Simulation summary

ordered Mg0.5Hg0.5Cl2 [P-4m2] was studied in GW (G0W0@LDA), where its theoretical electronic band gap equals 4.17 eV.
A sheet of GeSb2SeTe3 (+0.5% uniaxial strain along a shortest lattice vector) was studied in GLLB-SC, where its electron effective mass m* equals 0.12 m₀.
Zn6STe5 [Cm] (+2% biaxial strain in the (010) plane) was studied in DFT-PBE, where its cell volume per atom equals 28.4 A^3/atom.
YAlN2 [P3m1] was studied in DFT-PBEsol, where its theoretical density equals 4.241 g/cc, its average distance from each atom to its closest neighbor equals 1.977 Å, its unit-cell parameter a equals 3.459 Å, its unit-cell parameter c equals 5.436 Å and its Y-site bond length averaged over the 4 nearest neighbours equals 2.186 Å.
Within DFT-PBEsol, CsPbBrCl2 perovskite [P4/mmm] (+2.25% uniaxial strain along [001], other dimensions held) is found to have an electron effective mass m* of 0.22 m₀.
Sn5MgSe6 [P4mm] was studied in r2SCAN+rVV10, where its theoretical direct gap Eg,dir equals 0.478 eV.
Within WC, Fe3Ir4Ni2Si3 [P-3m1] (remark: doubtful: the average over energy may be far from the value at the Fermi level itself, and can even change the other way) is found to have an average DOS within approximately ±0.4 eV of the Fermi level of 0.828 states/eV per atom.
Cs4CdMn3F12 [R-3m] was studied in PBE+U, where its maximum atom-resolved spin moment equals 4.660 Bohr magnetons.
Within DFT-PBEsol, LuVIn [Fmm2] (-0.75% biaxial strain in the (010) plane) is found to have a cell volume per atom of 20.4 A^3/atom.
Within PET-OMat-S (machine-learned potential), Mn2PBr [Cm] (-2% uniaxial strain along [100]) (remark: doubtful: it relaxed to a cell whose proportions differ from the given one's by over 8%) is found to have a cell volume per atom of 17.6 A^3/atom.
CoAgRu [I4mm] was studied in SevenNet-0 (machine-learned potential), where its ΔEf equals 0.28 eV/atom.
alpha-silicon nitride (-2.4% biaxial strain in the (0001) plane) was studied in SevenNet-0 (machine-learned potential), where its strain energy Es equals 17.75 meV/atom and its average in-plane stress (tensile positive) equals -11.21 GPa.
ScGe2SbTe5 [P3m1] was studied in rev-vdW-DF2, where its harmonic mean of the directional hole effective masses equals 0.131 m₀.
In2GaSb2As [Imm2] was studied in DFT-PBEsol (remark: doubtful), where its Debye temperature ΘD from the average sound velocity equals 220.0 K.
NaAgSe [Pmmm] (at 15 GPa) was studied in DFT-PBEsol, where its average DOS within approximately ±0.2 eV of the Fermi level equals 0.270 states/eV per atom.
Within MACE-MPA-0 (machine-learned potential), RbK2Mn2F7 [I4/mmm] (+1.5% biaxial strain in the (001) plane, other dimensions held) (remark: not the ground state; without LO-TO splitting) is found to have a highest-frequency Γ mode without LO–TO splitting of 365 cm⁻¹.
orthorhombic iron diselenide (+1.2% uniaxial strain along [010]) was studied in GW (G0W0@PBE) (remark: doubtful), where its theoretical direct gap Eg,dir equals 0.792 eV.
Within MS2, Fe3Ge [Fm-3m] is found to have a net spin moment of 1.54 μB per atom. Measurements on it find a saturation moment per atom of 1.323 μB (saturation magnetisation).
Within rev-vdW-DF2, Ge2SbAuTe5 [P3m1] (+2% biaxial strain in the (0001) plane) is found to have an out-of-plane strain normal to (0001) of -2.384 %.
ZrN [P63/mmc] (+0.5% uniaxial strain along [0001]) was studied in DFT-PBEsol, where its average DOS within approximately ±0.2 eV of the Fermi level equals 0.269 states/eV per atom, its strain energy Es equals 0.492 meV/atom and its σ_uniaxial (tensile > 0) equals 2.459 GPa.
IrCoSi4 [P4/mmm] was studied in PET-OMat-S (machine-learned potential), where its lowest zone-center optical phonon frequency (negative if imaginary) equals 132.5 cm⁻¹.
Within PET-OMat-S (machine-learned potential), Ta2Hf3Si [P6_3/mmc] is found to have an elastic modulus C44 of 61.29 GPa, an isotropic Poisson ratio (VRH) of 0.311, an aggregate compressional wave velocity VP of 4.059 km/s, a transverse wave speed cT in a polycrystalline solid of 2.127 km/s and a Debye temperature ΘD from the average sound velocity of 260.3 K.
Within HSE06@PBE, Al5P4As [I-4] (on the lattice of Al5P4Sb) is found to have a theoretical electronic band gap of 2.31 eV.
Mn2NiO3 [P-3m1] was studied in SevenNet-0 (machine-learned potential), where its cell volume per atom equals 10.7 A^3/atom.
Within DFT-PBE, BiAlO3 [C2/m] is found to have a ΔEf of -1.92 eV/atom.
Within LDA (VWN), YHfN2 [P4/mmm] is found to have an average DOS within approximately ±0.2 eV of the Fermi level of 0.208 states/eV per atom and an average vF of 9.314 10⁵ m/s.
Within r2SCAN+rVV10, Pb3Sn2HgS6 [P4mm] (at 0.5 GPa) is found to have an average DOS within approximately ±0.4 eV of the Fermi level of 0.166 states/eV per atom.
CoAuAgPb [R-3m] (at 5 GPa) was studied in EAM (force field), where its cell volume per atom equals 17.7 A^3/atom.
A two-dimensional (2D) nanosheet of hafnium disulfide was studied in DFT (LDA), where its E_vac − E_VBM equals 6.41 eV.
Within CHGNet 0.3.0 (machine-learned potential), thortveitite-type Mg2As2O7 [C2/m] (-0.8% uniaxial strain along [100]) is found to have a cell volume per atom of 12.3 A^3/atom. Experimentally, unstrained Mg2As2O7 (C2/m) has a volume of 11.77 Å³/atom (diffraction).
Within DFT-PBE, ordered PbZr0.5Hf0.5O3 [R3m] (+1.6% uniaxial strain along [0001], other dimensions held) is found to have an electron effective mass m* of 0.38 m₀.
niobium pentoxide [I4/mmm] was studied in r2SCAN+rVV10, where its theoretical direct gap Eg,dir equals 1.396 eV. In experiments on Nb2O5 (orthorhombic, Pbam), the band gap is 3.5 eV.